Computed values

GaCuC2O6 in R-3, No. 148 by GGA-PBEsol (remark: without LO-TO splitting) => top zone-centre optical mode 1384 cm⁻¹
zinc-blende CoN by GGA-PBE (remark: without LO-TO splitting) => top zone-centre optical mode 609 cm⁻¹
ZrO2 in Pca21, -1% biaxial strain in the (100) plane by GGA-PBEsol (remark: without LO-TO splitting) => top zone-centre optical mode 723 cm⁻¹ [expt.: unstrained ZrO2 (monoclinic, P21/c): highest zone-centre phonon = 757 cm⁻¹ (highest Raman-active mode, Raman spectroscopy)]
Sc2O2Se in I4/mmm by MACE-MPA-0 (machine-learned potential) (remark: without LO-TO splitting) => top zone-centre optical mode 533 cm⁻¹
Ge2ScSbTe5 in R3m, No. 160 by rev-vdW-DF2 (remark: without LO-TO splitting) => top zone-centre optical mode 226 cm⁻¹
SnO, freestanding sheet by GGA-PBEsol (remark: without LO-TO splitting) => top zone-centre optical mode 523 cm⁻¹
CuAg2Co in R3m, No. 160 by EAM (force field) (remark: without LO-TO splitting) => top zone-centre optical mode 252 cm⁻¹
ZnGeN2 in P3m1 by vdW-DF-cx (remark: without LO-TO splitting) => top zone-centre optical mode 752 cm⁻¹ [expt.: ZnGeN2 (Pna21): highest zone-centre phonon = 785.9 cm⁻¹ (single crystal, polarized micro-Raman)]
CuAlO2 in P4/mmm by LDA (remark: without LO-TO splitting) => top zone-centre optical mode 850 cm⁻¹ [expt.: CuAlO2 (rhombohedral delafossite, R-3m): highest zone-centre phonon = 767.2 cm⁻¹ (Raman spectroscopy)]
GaIn3Se3S in P3m1, No. 156 by r2SCAN+rVV10 (remark: without LO-TO splitting) => top zone-centre optical mode 284 cm⁻¹
InTe in R3m, No. 160 by PET-OMat-S+D3(BJ) (machine-learned potential) (remark: without LO-TO splitting) => top zone-centre optical mode 201 cm⁻¹
rhombohedral NbKO3 in R3m, No. 160, -0.8% uniaxial strain parallel to [11-20] by PET-OMAD-S (machine-learned potential) (remark: without LO-TO splitting) => top zone-centre optical mode 564 cm⁻¹ [expt.: unstrained NbKO3 (R3m): highest zone-centre phonon = 600 cm⁻¹ (A1(TO) frequency)]